Computed values

MgZnO2 (P-3m1); r²SCAN; lowest zone-center optical phonon frequency (negative if imaginary) 83.24 1/cm
In2SeS, sheet; GGA-PBE; lowest zone-center optical phonon frequency (negative if imaginary) 39.17 1/cm
NbAlO4 (No. 60), +2.4% equibiaxial strain in (001); r2SCAN+D3(BJ)-ATM; lowest zone-center optical phonon frequency (negative if imaginary) 85.82 1/cm; average ε_∞ 5.030; long-wavelength index of refraction (isotropic average) 2.243
VNaOH3 (No. 2); PET-OMat-S (machine-learned potential) (remark: not the ground state); lowest zone-center optical phonon frequency (negative if imaginary) -153.2 1/cm
Rh3LaSi2 (No. 191); vdW-DF; lowest zone-center optical phonon frequency (negative if imaginary) 49.50 1/cm
SnC2O6 (No. 21); SevenNet-l3i5 (machine-learned potential); lowest zone-center optical phonon frequency (negative if imaginary) -182.5 1/cm
Cu2Sc (No. 139), +0.8% equibiaxial strain in (001); GGA-PBE; lowest zone-center optical phonon frequency (negative if imaginary) 144.6 1/cm
zinc-blende AlP, -3% (110) biaxial strain, out-of-plane dimension fixed; GGA-PBEsol; lowest zone-center optical phonon frequency (negative if imaginary) 464.9 1/cm
Ga3InN3As (No. 8); DFT-LDA; lowest zone-center optical phonon frequency (negative if imaginary) 74.50 1/cm
Al2GaInSb4 (No. 25); PET-OMAD-S (machine-learned potential); lowest zone-center optical phonon frequency (negative if imaginary) 41.14 1/cm
ordered AlAs0.5P0.5 (No. 156); GGA-PBEsol; lowest zone-center optical phonon frequency (negative if imaginary) 82.52 1/cm
Al2S3 (No. 146); GGA-PBEsol; lowest zone-center optical phonon frequency (negative if imaginary) 78.55 1/cm; average ε_∞ 5.334; long-wavelength index of refraction (isotropic average) 2.309; birefringence (n_e − n_o) 0.045
4H-SiC (P63mc); GGA-PBE; lowest zone-center optical phonon frequency (negative if imaginary) 190.7 1/cm; average ε_∞ 7.101; vs expt.: electronic permittivity = 6.78 (4-layer polytype, along c, fit to measured refractive indices)
Fe3CoB2 (No. 42); MACE-MPA-0 (machine-learned potential); lowest zone-center optical phonon frequency (negative if imaginary) 116.5 1/cm
ordered W0.5Mo0.5N (No. 194), -0.75% equibiaxial strain in (0001); PET-OMat-S (machine-learned potential); lowest zone-center optical phonon frequency (negative if imaginary) 77.36 1/cm
CSi3 (No. 156), +1% strain applied along the [0001] axis; GGA-PBE; lowest zone-center optical phonon frequency (negative if imaginary) 139.8 1/cm